Computed values

[r2SCAN+U] Sr4Cu2O7 in C2/m, No. 12: magnetic moment per atom = 0.00 μ_B/atom
[r2SCAN+rVV10] C6H5O4N2F in P21/c, No. 14: volume = 9.3 Å3/atom; vs expt.: volume = 10.24 Å³/atom (294 K, diffraction)
[QSGW with the vertex] InF in Pbcm, No. 57: QP energy gap at the vertex-corrected QSGW level = 1.80 eV, minimum vertical gap Eg,dir at the vertex-corrected QSGW level = 2.19 eV
[DFT (r2SCAN)] Ca3Si8P14 in P21/c, No. 14: bulk modulus K = 55 GPa
[hybrid DFT (HSE06)] paraguanajuatite (Bi2Se3): theoretical direct band gap = 0.88 eV; vs expt.: band gap = 0.27 eV (tetradymite, 298 K)
[hybrid DFT (HSE06)] Ge5As2Te8 in P-3m1, No. 164: theoretical E_gap = 0.24 eV
[DFT (r2SCAN)] Zn12HfGe5O24(1-10) surface in P1, No. 1: E_surf = 1.10 J m-2
[r2SCAN+rVV10] BaMg2S3 in Immm, No. 71: D_calc = 3.42 g/cm^3, decomposition energy ΔEd (compound minus competing phases) = 24 meV atom⁻¹, energy of cohesion = 4.43 eV atom⁻¹
[DFT (r2SCAN)] YCu2Sb2 in Cmcm, No. 63: E_form = -0.53 eV atom⁻¹
[DFT (r2SCAN)] K2ZnGeH(SH)S3 in P-1, No. 2: E_form = -0.84 eV atom⁻¹
[a learned potential, harmonic, on a structure that the potential relaxed and DFT didn't] Ag2Ta4O11 in R-3c, No. 167: MLIP-predicted lowest ω_opt(Γ) (< 0 if imaginary) = 35 cm^-1, highest Γ-point phonon frequency without LO-TO splitting (machine-learning potential) = 898 cm^-1, MLIP-predicted frequency of the softest cell-doubling mode (negative for an unstable mode) = 31 cm^-1, imaginary soft-mode frequency from an ML potential (most negative value, 0 if none) = 0 cm^-1, highest phonon wavenumber calculated with a machine-learning force field = 907 cm^-1, mean phonon frequency ⟨ω⟩ (MLIP) = 344 cm^-1
[DFT (r2SCAN)] AgBiSCl2 in Cmcm, No. 63: m*_DOS,e = 0.61 m_e, DOS effective mass md* for holes = 1.37 m_e, ⟨mh*⟩ (r²SCAN) = 1.09 m_e, closest approach in energy of the next band to the lowest conduction band in the vicinity of the CBM = 0.65 eV, smallest principal value of the conduction-band effective mass tensor = 0.21 m_e, electron effective mass in the heaviest direction = 2.68 m_e
[r2SCAN+rVV10] GaHf3N2 in P63/mmc, (10-11) surface: E_surf = 2.22 J m-2
[r2SCANh] Bi7Cd16ScSb8O48 in R3, No. 146: E_form = -1.46 eV atom⁻¹
[DFT (r2SCAN)] LiPdCd3 in Cmcm, No. 63: E_form = -0.34 eV atom⁻¹
[DFT (r2SCAN)] Y2Cu3 in Cmcm, No. 63: volume = 19.6 Å3/atom